{"compound": "Co1 Ga1 Nb1", "space_group": "P6̄2m", "method": "SevenNet-0 (machine-learned potential)", "remark": "doubtful: it relaxed to a cell whose proportions differ from the given one's by over 8%", "elastic constant C44 [GPa]": 65.35, "Poisson's ratio (Hill average)": 0.381, "longitudinal speed of sound in a polycrystal [km/s]": 5.184, "transverse speed of sound in a polycrystal [km/s]": 2.277, "elastic Debye temperature [K]": 316.1}
{"compound": "hcp Al", "space_group": "P6₃/mmc", "method": "MACE-MPA-0 (machine-learned potential)", "elastic constant C44 [GPa]": 10.77, "Poisson's ratio (Hill average)": 0.387, "longitudinal speed of sound in a polycrystal [km/s]": 6.114, "transverse speed of sound in a polycrystal [km/s]": 2.629, "elastic Debye temperature [K]": 347.7, "measured": "Al (Fm-3m): Poisson's ratio 0.34 (bulk), longitudinal speed of sound 6.32 km/s (at 5 MHz), transverse speed of sound 3.04 km/s (approximate), Debye temperature 428 K (low-temperature value)"}
{"compound": "Be1 Hg3 S1 Te3", "space_group": "R3m", "method": "SevenNet-0 (machine-learned potential)", "elastic constant C44 [GPa]": 8.52, "Poisson's ratio (Hill average)": 0.386, "longitudinal speed of sound in a polycrystal [km/s]": 2.787, "transverse speed of sound in a polycrystal [km/s]": 1.200, "elastic Debye temperature [K]": 129.5}
{"compound": "PbTe", "space_group": "P63/mmc", "system": "started as NiAs type", "method": "PET-MAD-S 1.6 (machine-learned potential)", "elastic constant C44 [GPa]": 33.24, "Poisson's ratio (Hill average)": 0.281, "longitudinal speed of sound in a polycrystal [km/s]": 2.888, "transverse speed of sound in a polycrystal [km/s]": 1.594, "elastic Debye temperature [K]": 161.0, "measured": "PbTe (Fm-3m): Poisson's ratio 0.256 (isotropic average of measured elastic constants); PbTe (NaCl type, Fm-3m): transverse speed of sound 1600 m/s; PbTe (phase not stated): Debye temperature 136 K (100 K); PbTe (rock-salt, Fm-3m): longitudinal speed of sound 2.91 km/s (ultrasonic)"}